DFT results

crystal & symmetry & system & method & remark & result & experiment \\
\hline
SrTcRhSi2 & P4/nmm & no spin & DFT-r2SCAN & - & density ρ 6.26 g/cm^3; cohesion energy 5.26 eV/atom; DOS at E$_{F}$ 0.675 per eV per atom & - \\
NbBe$_{3}$N$_{3}$ & P$\bar{6}$m2 & - & DFT-HSE06 & - & calculated band gap 2.00 eV & - \\
CoY & Pm$\bar{3}$m & - & DFT-r2SCAN & - & modulus of rigidity 49 GPa; Young's modulus E 120 GPa & - \\
ZrIn$_{2}$I$_{6}$ & P2$_{1}$/c & - & r2SCAN+rVV10 & - & density ρ 5.12 g/cm^3; energy above the convex hull of competing phases -22 meV per atom; cohesion energy 3.06 eV/atom & - \\
SmMnB2 & Pnma & compare: mixture & DFT-PBEsol & 4f moments left out & largest magnetic moment on any atom in GGA-PBEsol 0.00 Bohr magnetons & - \\
CoSr$_{2}$O$_{2}$Br$_{2}$ & I4/mmm & - & r2SCAN+rVV10 & - & enthalpy of formation -2.30 eV/atom & - \\
Rb2LiYBr6 elpasolite & Fm-3m & - & DFT-r2SCAN & - & density ρ 3.76 g/cm^3; energy above the convex hull of competing phases 4 meV per atom; cohesion energy 3.56 eV/atom & Rb2LiYBr6 (phase not stated): density 3.8 g/cm³ (Ce-doped) \\
La5OsAl3 & P63/mcm & - & DFT-PBE & - & net magnetization 0.05 μB per atom & - \\
CoCl2·2H2O & C2/m & - & r2SCAN+rVV10 & - & density ρ 2.63 g/cm^3; energy above the convex hull of competing phases 1 meV per atom; cohesion energy 3.60 eV/atom & density 2.477 g/cm³ (monoclinic) \\
Li2ZnCl4 & I-42m & - & DFT-HSE06 & - & calculated E$_{g}$^dir 6.41 eV & - \\
ThOI & P4/nmm & - & r2SCAN+rVV10 & - & density ρ 8.42 g/cm^3; energy above the convex hull of competing phases 157 meV per atom; cohesion energy 6.13 eV/atom; DOS at E$_{F}$ 0.42 per eV per atom & - \\
Mn$_{2}$Cs$_{15}$O$_{3}$ & P$\bar{6}$ & - & DFT-r2SCAN & - & density ρ 1.78 g/cm^3; energy above the convex hull of competing phases 55 meV per atom; cohesion energy 1.79 eV/atom; DOS at E$_{F}$ 0.74 per eV per atom & - \\
VMnOF$_{4}$ & Cc & - & DFT-PBE & - & density ρ 3.57 g/cm^3; cohesion energy 4.97 eV/atom & - \\
AlGa$_{2}$Te$_{3}$ & C2/m & - & DFT-HSE06 & - & calculated band gap 1.63 eV & - \\
Ga$_{2}$Mn$_{3}$Y$_{3}$Si & P$\bar{6}$2m & - & DFT-r2SCAN & - & enthalpy of formation -0.54 eV/atom & - \\
Ba3MnO4 & P21 & - & r2SCAN+rVV10 & - & net magnetization 0.00 μB per atom & - \\
A15 V3Au & Pm-3n & - & DFT-PBEsol & - & enthalpy of formation -0.08 eV/atom & - \\
CuHfMg & P4/nmm & - & DFT-PBE & - & cell volume per atom 18.6 A^3/atom & - \\
Fe$_{3}$O$_{4}$ & C2/m & - & r2SCAN+U & - & net magnetization 0.71 μB per atom & Fe3O4 (magnetite, Fd-3m): saturation moment per atom 0.581 μB \\
CrBe$_{2}$F$_{7}$ & P6$_{3}$/mmc & - & r2SCAN+U & - & net magnetization 0.00 μB per atom & - \\
BaAsCl & Pnma & - & DFT-PBE & - & enthalpy of formation -1.65 eV/atom & - \\
BaLaTiO4 & P4/nmm & - & DFT-r2SCAN & - & max. atomic moment 0.41 Bohr magnetons; spontaneous magnetization 0.00 T; magnitude of the spin polarisation of the Fermi-level density of states 0.0 %; energy by which FM order is favored over the best competing order -10 meV per magnetic atom & - \\
TlFeO2 & R32 & - & DFT-HSE06 & - & calculated E$_{g}$^dir 3.68 eV; density ρ 7.44 g/cm^3 & - \\
ilmenite AgSbO$_{3}$ & R$\bar{3}$ & - & DFT-r2SCAN & - & cell volume per atom 13.8 A^3/atom & AgSbO3 (Fd-3m): volume 13.44 Å³/atom (298 K, diffraction) \\